We ran r2SCAN+rVV10 on orthorhombic MnSr$_2$Te$_3$ (Pnma) and found that its elastic shear modulus is 19.4 GPa, its elastic modulus is 49.3 GPa, its Poisson's coefficient ν is 0.27, its mass density is 5.15 g/cm³, its inverse volume compressibility is 36.1 GPa and its A^U is 0.26.
When La2Rh3Ir2B4 (Fmmm) is calculated with DFT (r2SCAN), the Ir–B nearest-neighbor distance is 2.13 Å, the Rh–B nearest-neighbor distance is 2.20 Å and the La–B nearest-neighbor distance is 3.05 Å.
When TaSb3S8 (R-3m) is calculated with r2SCAN+rVV10, the average volume per atom is 23.6 Å³ per atom.
We ran DFT (r2SCAN) on orthorhombic SnZr$_4$C$_2$ (Cmcm) and found that its mean Bader basin volume V$_{Bader}$ of Zr is 14.9 Å3, its mean Bader basin volume V$_{Bader}$ of Sn is 30.0 Å3 and its mean Bader basin volume V$_{Bader}$ of C is 16.0 Å3.
We ran DFT (r2SCAN) on W2CoIr (P4/mmm) and found that its elastic shear modulus is 161 GPa, its elastic modulus is 410 GPa, its Poisson's coefficient ν is 0.27, its mass density is 18.3 g/cm³, its inverse volume compressibility is 297 GPa and its A^U is 0.89.
We ran r2SCAN+rVV10 on orthorhombic SnScAgTe$_3$ (Cmcm) and found that its hull distance is 80 meV atom⁻¹, its E$_{coh}$ per atom is 3.70 eV per atom, its mass density is 6.61 g/cm³ and its SOC-corrected formation energy is -0.628 eV per atom.
We ran r2SCAN+U on monoclinic RhCuLiF$_6$ (C2/c) and found that its formation energy per atom is -2.15 eV per atom.
When trigonal Ga$_2$ZnPd$_2$Y (P-3m1) is calculated with DFT (r2SCAN), the σ$_{abs}$/V for a small spherical nanoparticle in water at λ = 400–700 nm is 28 μm²/μm³ and the σ$_{abs}$/V for a small spherical nanoparticle in water at λ = 700–1350 nm is 4.9 μm²/μm³.
We ran DFT (r2SCAN) on cubic IrFe$_2$Ti (F-43m) and found that its compression modulus is 200 GPa.
When CaAu11Ga (C2/m) is calculated with DFT (r2SCAN), the mean Bader charge on calcium atoms is 1.54 e, the mean Bader charge on gold atoms is -0.21 e and the mean Bader charge on gallium atoms is 0.78 e.
We ran DFT (r2SCAN) on monoclinic W$_3$Sr$_5$O$_{14}$ (Cc) and found that its electron effective mass is 1.80 m₀.
We ran DFT (r2SCAN) on Ra(OH)Br (Pnma) and found that its m$_e$* along b is 0.31 m₀, its c-axis electron effective mass is 0.35 m₀ and its electron mass parallel to the a-axis is 0.36 m₀.
When tetragonal Ruddlesden–Popper Mn$_2$Ca$_3$O$_7$ is calculated with GW (G₀W₀@r2SCAN), the computed minimum direct band gap is 2.90 eV, the computed E$_g$^SOC is 2.89 eV, the spectral weight of the quasiparticle peak at the VBM is 0.70 and the renormalisation factor Z at the conduction-band minimum is 0.70. Experimentally, Mn2Ca3O7 (Cmc21) has a band gap of 1.29 eV (polycrystal, 295 K, diffuse reflectance).
When trigonal Ca$_2$GeBr$_6$ (P-31m) is calculated with r2SCAN+rVV10, the energy spacing of the two uppermost valence bands is 1.20 eV.
When rhombohedral Sn$_5$Nb$_6$Sc (R-3m) is calculated with DFT (r2SCAN), the average volume per atom is 20.6 Å³ per atom.
When triclinic CrFe$_2$Se$_4$ (P-1) is calculated with DFT (r2SCAN), the occupation n_3d per Fe atom is 6.3, the occupied Fe 3d band center relative to the valence band maximum is -3.87 eV, the occupation n_3d per Cr atom is 4.7, the occupied Cr 3d band center relative to the valence band maximum is -2.54 eV, the occupation n_4p per Se atom is 4.7 and the occupied Se 4p band center relative to the valence band maximum is -3.39 eV.